First-principles data

r²SCAN gives FeVO4 (space group Cmcm) (on the lattice of FePO4) a largest spin moment on one atom of 4.107 μB. Experiment gives unstrained FeVO4 (P-1) an ordered moment of 4.51 μB (for Fe, the largest of three sites, along the ellipse's major axis, at 2 K, by neutron diffraction).
GGA-PBE gives PdCo2V (space group R-3m) a largest spin moment on one atom of 0.890 μB.